First-principles data

We ran WC on FeLa4Mn3Si4 [Pmm2] (+1.5% biaxial strain parallel to (001)) and found that its net moment is 0.43 μB per atom.

We ran DFT (PBEsol) on anti-CdCl2-type Cs2O [R-3m] and found that its lattice constant a is 4.125 Å, its lattice constant c is 20.65 Å, its density is 4.614 g/cm³, its mean distance to the nearest neighbour is 2.821 Å, its shortest distance from Cs to its first shell of neighbours is 2.821 Å and its longest distance from Cs to its first shell of neighbours is 2.821 Å. Measurements on Cs2O (R-3m) find a = 4.269 Å (anti-CdCl2 type) and a density of 4.69 g/cm³ (CdCl2 type, pycnometric).

When Ta4NbP5 [P-6m2] is calculated with DFT (r2SCAN), the lowest optical phonon at the zone centre (negative if imaginary) is 83.40 cm⁻¹.

When LaRu6Sn4Y [P6/mmm] is calculated with WC, the net moment is 0.11 μB per atom.

We ran hybrid DFT (HSE06) on a sheet of MoO8V2 (remark: doubtful) and found that its electron affinity is 6.88 eV.

We ran DFT (PBE) on Cu4Si4SrZr [P4mm] (in the unit cell of SrZrPd4Si4) and found that its computed band gap is 0.00 eV.

When Bi2GaO6Sc [R3] (in the unit cell of ScBi2AlO6) is calculated with DFT (PBE), the mean distance to the nearest neighbour is 2.064 Å and the mean distance from the Ga site to its 6 nearest neighbours is 2.013 Å.

We ran PBE0@PBE on BF10PPb [P-62m] (in the unit cell of BaBPF10) and found that its computed band gap is 8.43 eV.

When demicheleite-(I) (BiSI) [Pnma] (-1.5% uniaxial strain along [010]) is calculated with PBE+D3(BJ), the energy relative to the unstrained cell is 0.962 meV/atom and the uniaxial stress, positive in tension is -0.695 GPa.

When a sheet of CrGeTe3 (ε_biax = +1.2% in plane) is calculated with DFT (PBEsol), the mean distance to the nearest neighbour is 2.594 Å, the height between the outermost atoms is 3.355 Å, the shortest distance from Te to its first shell of neighbours is 2.613 Å and the longest distance from Te to its first shell of neighbours is 2.738 Å.

We ran DFT (PBEsol) on wurtzite InP [P63mc] and found that its elastic constant C33 is 132.4 GPa, its elastic constant C44 is 26.65 GPa, its Poisson's ratio (Hill average) is 0.295, its Vickers hardness (empirical estimate) is 4.863 GPa, its longitudinal speed of sound in a polycrystal is 4.809 km/s and its transverse speed of sound in a polycrystal is 2.593 km/s. As measured, InP (F-43m) has a Poisson's ratio of 0.36, a nanoindentation hardness of 6.41 GPa, a longitudinal speed of sound of 5.13 km/s and a transverse speed of sound of 3.1 km/s.

When Mn3NiO8Sr [R-3m] is calculated with PBE+U, the volume is 13.8 Å³ per atom.